First-principles data

Ni2LiAg3H4 (Amm2) was studied in GGA-PBEsol, where its density of states within about 0.2 eV of the Fermi energy equals 0.255 states/eV per atom.
Within GGA-PBEsol, Pb2TeS (P4/mmm, no. 123) (at 1 GPa) is found to have a length of lattice vector a of 4.356 Å, a c-axis length of 6.166 Å, a D_calc of 8.149 g/cm^3, an average nearest-neighbour interatomic distance of 3.080 Å and an avg. NN distance at the Pb site (6 neighbors) of 3.081 Å.
Within HSE06@PBE, MgZnO2 (P3m1, no. 156) (+3.6% uniaxial strain along [0001], other dimensions held) is found to have a theoretical lowest direct band-gap energy E_dir of 3.289 eV. In experiments on MgZnO2 (alloy, P63mc), the band gap is 4.5 eV (film).
Within SevenNet-0 (machine-learned potential), InLiO (P4_222, no. 93) (at 2 GPa) is found to have a volume of 16 Å³/atom.
Within WC, Heusler TaRu2Al (at 10 GPa) is found to have a density of states within about 0.2 eV of the Fermi energy of 0.037 states/eV per atom.
Cs2SrZnBr6 (I4/m, no. 87) was studied in GGA-PBE, where its D_calc equals 4.085 g/cm^3, its average nearest-neighbour interatomic distance equals 2.930 Å, its length of lattice vector a equals 7.987 Å, its c-axis length equals 11.45 Å and its avg. NN distance at the Sr site (6 neighbors) equals 3.031 Å.
Within GGA-PBE, L12 trinickel aluminide is found to have a density of states within about 0.2 eV of the Fermi energy of 0.881 states/eV per atom, an average band velocity magnitude at E_F of 2.421 10⁵ m/s, a spin polarization near the Fermi level of -42.74 % and a highest spin moment of any atom of 0.264 μB. Experimentally, Ni3Al (Pm-3m) has an ordered moment of 0.075 μB (cubic Cu3Au type (L1_2), for Ni, magnetisation).
Within GGA-PBE, WVO4 (Cmmm) (+2% biaxial strain in the (001) plane, other dimensions held) is found to have a density of states within about 0.2 eV of the Fermi energy of 0.627 states/eV per atom, an E(ε) − E(0) of 15.29 meV/atom and an avg. in-plane stress (+ = tension) of 10.93 GPa.
V3WC4 (Pm-3m) was studied in GGA-PBE, where its theoretical band gap equals 0.0 eV.
ZnGeSn2P4 (I-4, no. 82) was studied in PET-MAD-S 1.6 (machine-learned potential) (remark: without LO-TO splitting), where its highest optical phonon frequency at Γ equals 320 cm⁻¹.
Sr4IrNiO8 (Cmmm, no. 65) was studied in r²SCAN, where its highest spin moment of any atom equals 1.730 μB.
Mo4S3Se3Te2 (P3m1, no. 156) (+2.4% biaxial strain in the (0001) plane, other dimensions held) was studied in PET-OMat-S+D3(BJ) (machine-learned potential), where its E(ε) − E(0) equals 15.62 meV/atom and its avg. in-plane stress (+ = tension) equals 5.013 GPa.